Simulation summary

B2 iron monosilicide was studied in r2SCAN meta-GGA, where its E_form equals -0.27 eV per atom. As measured, FeSi (cubic, P213) has a formation enthalpy of -80.4 kJ/mol.
MgFeCr4O8 [F-43m, #216] was studied in r2SCAN+U, where its E_form equals -2.39 eV per atom.
Within r2SCAN meta-GGA, CAsON2S2F5 [P21/c, #14] is found to have an E_form of -1.17 eV per atom.
Li2ZnGeO4 [Pc] was studied in r2SCAN meta-GGA, where its E_form equals -2.04 eV per atom.
Within r2SCAN meta-GGA, CdAlSbSe [R3m, #160] is found to have an E_form of -0.55 eV per atom.
HfPtGa [P-62c, #190] was studied in r2SCAN meta-GGA, where its E_form equals -1.04 eV per atom.
K2LiInF6 [Fm-3m, #225] was studied in r2SCAN meta-GGA, where its E_form equals -3.03 eV per atom.
TiVB2 [Amm2] was studied in r2SCAN meta-GGA, where its E_form equals -0.89 eV per atom.
Within r2SCAN+rVV10, MgBe2Te3 [Cc] is found to have an E_form of -0.61 eV per atom.
Within r2SCAN meta-GGA, rocksalt scandium antimonide is found to have an E_form of -1.12 eV per atom. Measurements on it find a formation enthalpy of -224 kJ/mol, or -1.161 eV/atom (298 K, direct synthesis calorimetry).
AgFe2InTe4 [I-42m, #121] was studied in r2SCAN+rVV10, where its E_form equals -0.12 eV per atom.
Within r2SCAN+rVV10, BiInS2 [P21/m, #11] is found to have an E_form of -0.56 eV per atom.
Within r2SCAN meta-GGA, Rb2Sr3I8 [R-3m, #166] is found to have an E_form of -1.89 eV per atom.
Within r2SCAN+rVV10, MgGaF5 [C2221] is found to have an E_form of -3.33 eV per atom.
MoGe [P213, #198] was studied in r2SCAN meta-GGA, where its E_form equals -0.07 eV per atom.
Within DFT (PBEsol), Sr2Nb5O9 [P4/mmm, #123] is found to have an E_form of -2.64 eV per atom.